When hexagonal La2NiGaI [P-6m2] is calculated with r²SCAN, the formation energy from the elements is -1.0 eV/atom. We ran r²SCAN on MoBe [Pm-3m] and found that its formation energy from the elements is 0.2 eV/atom. When monoclinic Sr2CrMoO6 [P21/c] is calculated with r2SCAN+U, the formation energy from the elements is -2.7 eV/atom. We ran PBE on cubic UMgRu2 [Fm-3m] and found that its formation energy from the elements is -0.2 eV/atom. When triclinic Sr6Lu17AgO32 [P1] is calculated with HSE06, the formation energy from the elements is -3.4 eV/atom. We ran r2SCAN+D4 on GeCl3F [P21/c] and found that its formation energy from the elements is -1.5 eV/atom. When hexagonal U3TiBi3Sb2 [P63/mcm] is calculated with r²SCAN, the formation energy from the elements is -0.5 eV/atom. When tetragonal SrLaNiO4 [P4/mmm] is calculated with r²SCAN, the formation energy from the elements is -2.6 eV/atom. We ran HSE06 on orthorhombic NaMnF3 [Pnma] and found that its formation energy from the elements is -2.9 eV/atom. When hexagonal V2BeB6 [P6/mmm] is calculated with r²SCAN, the formation energy from the elements is -0.5 eV/atom. When tetragonal RbNaBe2F6 [I4/mmm] is calculated with r²SCAN, the formation energy from the elements is -3.3 eV/atom. As measured, ZnF2 (P42/mnm) has a formation enthalpy of -764 kJ/mol (298 K, thermochemical tables). When tetragonal ZnF2 [I-42d] is calculated with PBE, the formation energy from the elements is -2.2 eV/atom. We ran r²SCAN on La2CuTiO6 [P21/c] and found that its formation energy from the elements is -3.1 eV/atom. We ran PBEsol on TaRhGe [Pnma] and found that its formation energy from the elements is -0.6 eV/atom. We ran PBE on tetragonal CeTi2Si2C [P4/mmm] and found that its formation energy from the elements is -0.8 eV/atom. When hexagonal KCdAs [P-6m2] is calculated with r²SCAN, the formation energy from the elements is -0.5 eV/atom.